First-principles data

## Pt$_7$Sb (#225)
DFT (LDA) results
density of states N(E) averaged over approximately E$_F$ ± 0.2 eV: 1.078 states/eV per atom

## Al$_3$Rh$_2$Ru (#123)
r2SCAN+rVV10+SOC results
density of states N(E) averaged over approximately E$_F$ ± 0.2 eV: 0.250 states/eV per atom

## BaZnCu (P-6m2), on the lattice of BaAuCu
LDA (VWN) results
density of states N(E) averaged over approximately E$_F$ ± 0.2 eV: 0.664 states/eV per atom
avg. Fermi velocity v$_F$: 5.358 10⁵ m/s

## Hf2PtSSe5 (P3m1), at 4 GPa
DFT-r2SCAN results
density of states N(E) averaged over approximately E$_F$ ± 0.2 eV: 0.055 states/eV per atom

## Sn$_2$SiC (#156), under uniaxial strain of +2% in the [0001] direction, other dimensions fixed
DFT-PBEsol results
density of states N(E) averaged over approximately E$_F$ ± 0.2 eV: 0.212 states/eV per atom
ΔE vs. the undeformed cell: 4.779 meV per atom
uniaxial stress (tension positive): 3.448 GPa

## LiFeBa$_2$ (#160)
AM05 results
remark: not the ground state
density of states N(E) averaged over approximately E$_F$ ± 0.2 eV: 2.045 states/eV per atom
avg. Fermi velocity v$_F$: 1.402 10⁵ m/s
spin polarization ratio near the Fermi energy: -56.78 %
largest local spin magnetic moment μ$_{spin}$: 2.908 Bohr magnetons

## Ni$_2$NbCd (#123), in the unit cell of CdNbPt$_2$
BEEF-vdW results
density of states N(E) averaged over approximately E$_F$ ± 0.2 eV: 0.847 states/eV per atom

## VHf$_2$CN$_2$ (#8), in the unit cell of Nb$_2$VCN$_2$
DFT-r2SCAN results
density of states N(E) averaged over approximately E$_F$ ± 0.2 eV: 0.641 states/eV per atom
polarization-averaged intraband plasma energy: 2.757 eV
ρ$_{0λ}$ averaged over transport directions: 13.70 10⁻¹⁶ Ω m²

## InNi$_4$Gd (#216)
DFT-r2SCAN results
density of states N(E) averaged over approximately E$_F$ ± 0.2 eV: 0.658 states/eV per atom
spin polarization ratio near the Fermi energy: 16.07 %
largest local spin magnetic moment μ$_{spin}$: 7.053 Bohr magnetons

## Sc$_2$C (#166)
DFT-PBEsol results
density of states N(E) averaged over approximately E$_F$ ± 0.2 eV: 0.846 states/eV per atom
avg. Fermi velocity v$_F$: 1.851 10⁵ m/s
G$_{Hill}$: 44.40 GPa
Young's modulus E in the Hill approximation: 113.0 GPa
C$_{11}$: 202.6 GPa
C$_{12}$: 63.74 GPa

## CuAuCa$_2$P$_2$ (#187), biaxially strained by +1% in the (10$\bar{1}$0) plane, cell otherwise fixed
LAK results
density of states N(E) averaged over approximately E$_F$ ± 0.2 eV: 0.142 states/eV per atom

## HfIr2In (P4/mmm)
DFT (LDA) results
density of states N(E) averaged over approximately E$_F$ ± 0.2 eV: 0.337 states/eV per atom
avg. Fermi velocity v$_F$: 5.904 10⁵ m/s

## NiAs-type ScTe (P63/mmc), +1% biaxial strain in the (11-20) plane
DFT (LDA) results
density of states N(E) averaged over approximately E$_F$ ± 0.2 eV: 0.800 states/eV per atom
avg. Fermi velocity v$_F$: 3.153 10⁵ m/s
ΔE vs. the undeformed cell: 2.113 meV per atom
average in-plane stress (tensile positive): 1.334 GPa

## Al$_6$CoSr (#123)
DFT (LDA) results
density of states N(E) averaged over approximately E$_F$ ± 0.2 eV: 0.395 states/eV per atom

## Sn$_2$CGe (#186), (10$\bar{1}$0)-plane biaxial strain: -2.4%
LDA+SOC results
density of states N(E) averaged over approximately E$_F$ ± 0.2 eV: 0.182 states/eV per atom

## NiRu$_2$Y$_3$ (#123)
TASK results
remark: doubtful
density of states N(E) averaged over approximately E$_F$ ± 0.2 eV: 0.389 states/eV per atom

## ZnRu$_2$V (#123), -1.5% uniaxial deformation along [110]
DFT (LDA) results
density of states N(E) averaged over approximately E$_F$ ± 0.2 eV: 0.650 states/eV per atom
avg. Fermi velocity v$_F$: 3.669 10⁵ m/s
ΔE vs. the undeformed cell: 2.674 meV per atom
uniaxial stress (tension positive): -4.448 GPa

## Zn$_4$AuZr (#191)
rMS-RPBEl results
density of states N(E) averaged over approximately E$_F$ ± 0.2 eV: 0.396 states/eV per atom

## Sn$_2$Ir (#140)
HSEsol+SOC results
density of states N(E) averaged over approximately E$_F$ ± 0.2 eV: 0.230 states/eV per atom

## In4GaAsSb4 (R3m), at 6 GPa
DFT (LDA) results
density of states N(E) averaged over approximately E$_F$ ± 0.2 eV: 0.039 states/eV per atom

## Ti3Se (R-3c)
WC results
density of states N(E) averaged over approximately E$_F$ ± 0.2 eV: 1.317 states/eV per atom

## Zr$_3$CN$_2$ (#189)
DFT-r2SCAN results
density of states N(E) averaged over approximately E$_F$ ± 0.2 eV: 0.546 states/eV per atom
polarization-averaged intraband plasma energy: 4.120 eV
unscreened plasma energy in the basal plane: 3.258 eV
c-axis Drude plasma frequency: 5.449 eV
ρ$_{0λ}$ averaged over transport directions: 13.21 10⁻¹⁶ Ω m²
ρ$_{0λ}$ within the basal plane: 22.30 10⁻¹⁶ Ω m²

## Al$_4$CuIr$_3$ (#123)
DFT (LDA) results
density of states N(E) averaged over approximately E$_F$ ± 0.2 eV: 0.224 states/eV per atom

## PtTe2 (P-3m1), -1.6% biaxial strain in the (0001) plane
rev-vdW-DF2 results
density of states N(E) averaged over approximately E$_F$ ± 0.2 eV: 0.428 states/eV per atom
avg. Fermi velocity v$_F$: 5.193 10⁵ m/s
ΔE vs. the undeformed cell: 6.091 meV per atom
average in-plane stress (tensile positive): -2.335 GPa

## TiLiB (Cmcm)
DFT-PBEsol results
density of states N(E) averaged over approximately E$_F$ ± 0.2 eV: 0.658 states/eV per atom
G$_{Hill}$: 36.36 GPa
Young's modulus E in the Hill approximation: 88.06 GPa
Poisson's ratio from the Hill-averaged bulk and shear moduli: 0.211
longitudinal wave velocity of the polycrystalline aggregate: 5.934 km/s
v$_t$ (polycrystal): 3.592 km/s

## Ti$_2$MoHfN$_4$ (#47), in the unit cell of HfZrTi$_2$N$_4$
DFT-r2SCAN results
density of states N(E) averaged over approximately E$_F$ ± 0.2 eV: 0.444 states/eV per atom

## ordered Ga$_{0.6}$In$_{0.4}$Bi (#119)
optB88-vdW results
density of states N(E) averaged over approximately E$_F$ ± 0.2 eV: 0.144 states/eV per atom

## Co2FeAl (Fm-3m), -3.6% uniaxial strain along [001]
DFT-PBEsol results
density of states N(E) averaged over approximately E$_F$ ± 0.2 eV: 0.300 states/eV per atom
avg. Fermi velocity v$_F$: 5.576 10⁵ m/s
spin polarization ratio near the Fermi energy: 42.55 %
largest local spin magnetic moment μ$_{spin}$: 2.717 Bohr magnetons
ΔE vs. the undeformed cell: 8.618 meV per atom
uniaxial stress (tension positive): -7.074 GPa
measured: CoFe0.5Al0.5 (Pm-3m): ordered moment = 2.68 μB (film, 10 nm, for Fe, 300 K, XMCD sum rules)

## Pt$_3$RhHf$_2$ (#99)
DFT-r2SCAN results
density of states N(E) averaged over approximately E$_F$ ± 0.2 eV: 0.712 states/eV per atom

## Zr$_3$S$_5$Te (#156), +3% uniaxial deformation along [11$\bar{2}$0]
rVV10 results
density of states N(E) averaged over approximately E$_F$ ± 0.2 eV: 0.241 states/eV per atom
ΔE vs. the undeformed cell: 6.608 meV per atom
uniaxial stress (tension positive): 2.951 GPa

## TaRhRu (P63/mmc)
WC results
density of states N(E) averaged over approximately E$_F$ ± 0.2 eV: 0.517 states/eV per atom

## ZnCuSr$_2$ (#38)
vdW-DF2 results
density of states N(E) averaged over approximately E$_F$ ± 0.2 eV: 0.625 states/eV per atom
avg. Fermi velocity v$_F$: 4.347 10⁵ m/s